geversite (PtSb2); PBEsol; ρ: 10.80 g/cm^3; mean nearest-neighbor separation: 2.677 Å; a: 6.461 Å; average distance from the Sb site to its 4 nearest neighbors: 2.711 Å; vs observed: density = 10.91 g/cm³ (geversite, pyrite type), a = 6.44 Å
Al4PN3 [P-43m]; PBE; H_V (empirical estimate): 12.69 GPa; aggregate compressional wave velocity V_P: 9.477 km/s; S-wave velocity of the polycrystalline material: 5.375 km/s; Θ_D (elastic): 758.4 K
Ge2ZrSiO6 [Pmm2]; PBE (remark: doubtful: it includes the strain energy of another functional's geometry); E_form: -2.03 eV atom⁻¹
TaNbC2 [Pmm2]; PBEsol; atomic volume: 11.3 Å^3/atom
YGaO3 [R3c]; r2SCAN; E_form: -2.96 eV atom⁻¹
perovskite MoNaO3; PET-MAD-S 1.6 (machine-learned potential); aggregate compressional wave velocity V_P: 7.975 km/s; S-wave velocity of the polycrystalline material: 4.412 km/s; Θ_D (elastic): 647.6 K
BN, two-dimensional (2D) nanosheet, uniaxial strain of +1.2% parallel to the shortest primitive vector; PET-MAD-S 1.6 (machine-learned potential); strain energy E_s: 3.036 meV per atom; σ_2D (uniaxial, tensile positive): 2.910 N/m
Al8YCa [Cmmm], -1.2% strain applied along the [010] axis; PET-OMAD-S (machine-learned potential); atomic volume: 20.0 Å^3/atom
LuScAl4O8 [C2/m]; r2SCAN (remark: doubtful: it includes the strain energy of another functional's geometry); E_form: -3.04 eV atom⁻¹
SnPbBa2O6 [Fm-3m]; MACE-MPA-0 (machine-learned potential); atomic volume: 15.5 Å^3/atom
δ′-Ti2N, at 2.5 GPa; PBE; electronic density of states near the Fermi level (within about 0.2 eV): 0.422 states/eV per atom
MoSTe [R3m], +1.2% biaxial strain parallel to (0001); PET-OMat-S+D3(BJ) (machine-learned potential); atomic volume: 20.4 Å^3/atom
ordered RbIn0.5Ga0.5Se2 [I-42m]; PBEsol; bulk modulus B_0: 23 GPa
ordered CdS0.5Te0.5 [P-4m2]; PBE+D3; calculated direct gap E_g,dir: 0.516 eV
Pb2RbPBr2 [P-6m2], -1% biaxial strain parallel to (0001); GW (G₀W₀@PBE); calculated direct gap E_g,dir: 0.735 eV
Sb [P6_3/mmc]; PBE+D3(BJ); atomic volume: 26.2 Å^3/atom; vs observed: volume = 25.11 Å³/atom (diffraction)
VTaGe4 [Pmc21], -1% uniaxial strain along [001]; rSCAN; electronic density of states near the Fermi level (within about 0.4 eV): 0.542 states/eV per atom
HfY2GeO7 [Cm]; PBE; atomic volume: 12.8 Å^3/atom
GaB2N2P [P3m1]; r2SCAN; S-wave velocity of the polycrystalline material: 5.207 km/s; Θ_D (elastic): 807.0 K
Rb4KNaAu2O2 [P4/mmm]; CHGNet 0.3.0 (machine-learned potential); atomic volume: 31.7 Å^3/atom
Hf3Mg2Ba3As10 [Amm2], lattice parameters set to Ba3Mg2Hf3Sb10 values; revPBE; calculated bandgap energy: 0.00 eV
strontiofluorite (SrF2), -1.5% biaxial strain parallel to (001); GW (G₀W₀@PBE); calculated direct gap E_g,dir: 10.41 eV
SnCoH3 [Cmcm]; PBE+D3(BJ); a: 3.237 Å; lattice parameter b: 13.18 Å; c: 4.684 Å; ρ: 6.006 g/cm^3; mean nearest-neighbor separation: 1.482 Å
In5N3As2 [I-4m2]; PBEsol; E_form: 0.00 eV atom⁻¹
SnCuAg2 [Pmm2]; PBEsol; a: 4.617 Å; lattice parameter b: 5.849 Å; c: 4.981 Å; ρ: 9.826 g/cm^3; mean nearest-neighbor separation: 2.820 Å; shortest center-to-vertex distance in the Cu coordination polyhedron: 2.822 Å
AlBN2 [P3m1], shear strain of +1.5% between the [1-100] and [11-20] directions; PET-MAD-S 1.6 (machine-learned potential); min. optical phonon freq. at Γ (imag. as negative): 317.3 cm^-1
MnKSb [P4/nmm]; PET-OMat-S (machine-learned potential); atomic volume: 30.9 Å^3/atom; vs observed: volume = 29.00 Å³/atom (diffraction)
K3MoCl6 [Fm-3m]; SCAN; net spin moment: 0.30 μB/atom
ordered NbTi3Si3.5Ge0.5 [Pmmm], at 4 GPa; r2SCAN; a: 3.579 Å; lattice parameter b: 4.306 Å; c: 15.12 Å; ρ: 5.290 g/cm^3; mean nearest-neighbor separation: 2.589 Å; shortest center-to-vertex distance in the Si coordination polyhedron: 2.548 Å
Pd2As [Cmc21]; SevenNet-0 (machine-learned potential) (remark: doubtful: it relaxed to a cell whose proportions differ from the given one's by over 8%); atomic volume: 16.1 Å^3/atom; vs observed: volume = 14.98 Å³/atom (diffraction)
CaCo4O8 [R-3m], +1% uniaxial strain along [0001]; PBEsol; avg. transverse strain ε_T: -0.108 %
NiGaO3 [R-3]; PBE (remark: not the ground state; doubtful: the run may have ended in a false, metastable or unconverged electronic or spin state); electronic density of states near the Fermi level (within about 0.2 eV): 0.728 states/eV per atom; maximum site-projected spin moment: 0.753 μ_B